First-principles data

Task: estimate the PBEsol result for a neutral Al monovacancy (VAl) (8-fold site) in trigonal PtCu$_{2}$Al$_{2}$ in P3m1, #156 (30-atom cell, chemical potentials of the pure elements).
Answer: defect formation energy 2.1 eV

Q: What does SCAN give for Mo substituting for Mg in Mg2SiO4 in Fd-3m (1 in 16)?
A: The net μ$_{spin}$ per cell is 2 Bohr magnetons and the largest atomic spin magnetic moment is 1.729 Bohr magnetons.

Q: What does r²SCAN-L give for trigonal PbBi$_{2}$O$_{6}$ in P$\bar{3}$1m, #162?
A: The enthalpy of formation is -1.0 eV/atom.

Q: What does HSE06 give for monoclinic GaAlSe$_{3}$ in Cc, #9?
A: The conduction-band effective mass is 0.21 m0.

Task: estimate the r2SCAN result for the (110) surface of RuPt in P4/nmm (5.7 Å film) (remark: doubtful).
Answer: density of states within about 0.2 eV of the Fermi energy 1.019 states/eV per atom

Q: What does PBEsol give for tetragonal Zr$_{2}$PdAu in P4/mmm, #123?
A: The density of states within about 0.4 eV of the Fermi energy is 0.973 states/eV per atom.

Q: What does HSE06+D3(BJ) give for orthorhombic CuSiO$_{3}$ in Pmma, #51 (remark: not the ground state; doubtful)?
A: The calculated maximum gap around the Fermi energy is 3.823 eV.
In experiments on CuSiO3 (dehydrated dioptase, R-3), the band gap is 3.52 eV (powder, 300 K, UV-VIS reflectance).

Task: estimate the vdW-DF-cx result for BaSiO3 in P212121.
Answer: calculated maximum gap around the Fermi energy 4.766 eV and calculated occupied-unoccupied gap 4.766 eV

Q: What does MACE-MPA-0 (machine-learned potential) give for a neutral Pt monovacancy (VPt) (next to 8 Al, 5 Pt and 1 Ru) in tetragonal RuRhPt$_{2}$Al$_{4}$ in P4mm, #99 (32-atom cell, chemical potentials of the pure elements)?
A: The defect formation energy is 1.6 eV.

Q: What does r2SCAN give for rhombohedral Pb$_{4}$SnSe$_{4}$Te(11$\bar{2}$0) surface in R$\bar{3}$m, #166 (8.7 Å thick film)?
A: The electron affinity (EA) is 3.5 eV.

Q: What does HSE06 give for Sb substituting for Po in Cs2PoCl2Br4 in I4/mmm (1 in 4)?
A: The calculated maximum gap around the Fermi energy is 1.657 eV, the calculated occupied-unoccupied gap is 0.852 eV, the net μ$_{spin}$ per cell is 1 Bohr magnetons and the largest atomic spin magnetic moment is 0.186 Bohr magnetons.

Task: estimate the r2SCAN result for tetragonal SrGa$_{2}$S$_{4}$ in I422, #97.
Answer: enthalpy of formation -1.4 eV/atom

Task: estimate the r²SCAN+D3(BJ) result for Cd substituting for Ca (14-fold site) in Ca9Sn3O2 in P-3m1 (1 in 18).
Answer: ΔE$_{sub}$ 2.1 eV

Q: What does MS-B86bl give for tetragonal WFe$_{2}$Al(110) surface in P4/mmm, #123 (16.1 Å thick film)?
A: The density of states within about 0.2 eV of the Fermi energy is 0.512 states/eV per atom.

Q: What does GW (G₀W₀@r²SCAN) give for a neutral O monovacancy (VO) (site 4 of 8) in monoclinic Cd$_{3}$Ga$_{2}$HfO$_{8}$ in Cm, #8 (supercell size: 28 atoms)?
A: The calculated maximum gap around the Fermi energy is 2.770 eV and the calculated occupied-unoccupied gap is 2.770 eV.

Task: estimate the WC result for trigonal YScPd$_{2}$Ga$_{2}$(11$\bar{2}$0) surface in P$\bar{3}$m1, #164 (4.4 Å thick film) (remark: doubtful: it includes the strain energy of another functional's geometry).
Answer: surface energy per unit area 1.6 J m-2

Task: estimate the r²SCAN+rVV10 result for tetragonal Pt$_{2}$Si.
Answer: volume 15 Å³ per atom
Measurements on it find a volume of 15.49 Å³/atom (diffraction).

Q: What does r2SCAN give for tetragonal Ta$_{2}$MoAlN$_{2}$ in P4/nmm, #129?
A: The density of states within about 0.4 eV of the Fermi energy is 0.293 states/eV per atom.

Task: estimate the rVV10 result for a P substitutional on S (PS) (site 3 of 3) in monoclinic Pt$_{2}$S$_{3}$ in C2/m, #12 (1 out of 18) (remark: doubtful).
Answer: ΔE$_{sub}$ 0.2 eV

Q: What does PBEsol give for tetragonal MoRh$_{2}$Al(110) surface in P4/mmm, #123 (6.0 Å thick film)?
A: The WF is 4.7 eV.

Q: What does PBEsol give for the (001) surface of NiSbS in P213 (11.7 Å film)?
A: The surface energy per unit area is 0.6 J m-2.

Q: What does HSE06 give for Hf2WIrO8 in Cmmm (remark: doubtful: a hybrid seldom loses a moment, so this one has probably kept a false state from its start)?
A: The calculated maximum gap around the Fermi energy is 0.912 eV, the calculated occupied-unoccupied gap is 0.000 eV and the largest atomic spin magnetic moment is 0.000 Bohr magnetons.

Task: estimate the PBEsol result for a neutral As monovacancy (VAs) in orthorhombic CsNa$_{2}$As in Pmmn, #59 (supercell size: 32 atoms) (remark: doubtful: the moment doesn't fit the electron count, so bands are partly filled on this k-mesh).
Answer: net μ$_{spin}$ per cell 0.747 Bohr magnetons and largest atomic spin magnetic moment 0.027 Bohr magnetons

Task: estimate the PBEsol result for tetragonal Mg$_{3}$Rh$_{2}$Cu(110) surface in P4/mmm, #123 (8.9 Å thick film).
Answer: density of states within about 0.2 eV of the Fermi energy 0.525 states/eV per atom

Q: What does PBEsol give for Cs2PdS2 in Cmc21?
A: The lowest zone-center optical phonon frequency (negative if imaginary) is 13.20 cm-1.

Q: What does TASK give for trigonal HgSnSe(11$\bar{2}$0) surface in P3m1, #156 (10.3 Å thick film)?
A: The IP is 4.7 eV.

Task: estimate the SCAN+rVV10 result for tetragonal RaAgPoF in P4/nmm, #129.
Answer: calculated E$_{g}$ (direct) 0.719 eV

Task: estimate the HSEsol result for the (010) surface of Sc2Te3 in C2/m (6.1 Å film).
Answer: calculated E$_{g}$ (direct) 1.407 eV

Task: estimate the PBEsol result for SiGeC2 in Pmn21.
Answer: conduction-band effective mass 0.37 m0

Task: estimate the r2SCAN result for BaSr2SnO in P4/mmm.
Answer: K$_{0}$ 46 GPa

Q: What does PBEsol give for hexagonal ordered Hf$_{0.5}$Ti$_{0.5}$Pd$_{2}$Al in P$\bar{6}$m2, #187?
A: The enthalpy of formation is -0.8 eV/atom.

Q: What does r2SCAN give for tetragonal Ca$_{2}$ScPt$_{7}$P$_{3}$ in I$\bar{4}$m2, #119?
A: The density of states within about 0.4 eV of the Fermi energy is 0.303 states/eV per atom.